Crystal & Space group & Functional & Volume per atom [A^3/atom] & measured \\
\hline
orthorhombic cerium silicide CeSi$_{5}$ & Immm, no. 71 & r2SCAN & 17.5 & - \\
trigonal LiRbGeF$_{6}$ & P312, no. 149 & r2SCAN & 15.4 & - \\
tetragonal intermetallic Fe$_{5}$Zn$_{2}$Al & I4/mmm, no. 139 & r2SCAN & 12.4 & - \\
ScPd6Zn & P4/mmm & r2SCAN & 15.1 & - \\
InAlVF6 & P312 & r2SCAN+U & 15.8 & - \\
KCu2H3 & Cmcm & r2SCAN & 14.4 & - \\
orthorhombic niobium iron carbide Nb$_{4}$FeC$_{2}$ & Cmcm, no. 63 & r2SCAN & 13.5 & - \\
orthorhombic lanthanum zinc silicide La$_{2}$Zn$_{2}$Si$_{3}$ & Cmcm, no. 63 & r2SCAN & 20.6 & - \\
rhombohedral sodium lithium neptunium bromide Na$_{2}$LiNpBr$_{6}$ & R3, no. 146 & r2SCAN+U & 30.4 & - \\
La4COS2 & P2/m & r2SCAN & 22.3 & - \\
trigonal FeAcIO$_{6}$ & P312, no. 149 & r2SCAN & 14.5 & - \\
cubic intermetallic NiIrZnIn & F-43m, no. 216 & r2SCAN & 14.5 & - \\
tetragonal copper manganese indium selenide CuMnIn$_{2}$Se$_{4}$ & I-42m, no. 121 & r2SCAN+rVV10 & 26.1 & - \\
orthorhombic intermetallic Ca$_{2}$Zn$_{3}$Al & Fmmm, no. 69 & r2SCAN & 21.8 & - \\
Ba2CrPuO6 & Fm-3m & r2SCAN+U & 14.2 & - \\
monoclinic ordered Mg$_{0.5}$Zn$_{0.5}$S & Cm, no. 8 & r2SCAN & 21.1 & - \\
Fe7O4(PO4)4 & P-1 & r2SCAN+U & 11.4 & - \\
orthorhombic intermetallic Y$_{6}$Co$_{2}$Ru & Immm, no. 71 & r2SCAN & 23.7 & - \\
orthorhombic zirconium chromium silicide Zr$_{2}$Cr$_{4}$Si$_{5}$ & Ibam, no. 72 & r2SCAN & 14.1 & volume 13.99 Å³/atom (diffraction) \\
hexagonal intermetallic SrPd$_{2}$Ag$_{3}$ & P6/mmm, no. 191 & r2SCAN & 20.2 & - \\
CaSb2S4 & C2 & r2SCAN+rVV10 & 25.3 & - \\
orthorhombic intermetallic Nb$_{6}$W$_{5}$Mn & Immm, no. 71 & r2SCAN & 16.7 & - \\
hexagonal bismuth chromium oxide Bi$_{2}$Cr$_{3}$O$_{8}$ & P6$_{3}$mc, no. 186 & r2SCAN+U & 13.8 & - \\
trigonal vanadium chromium gallium carbide V$_{3}$CrGa$_{2}$C$_{2}$ & P3m1, no. 156 & r2SCAN & 11.7 & - \\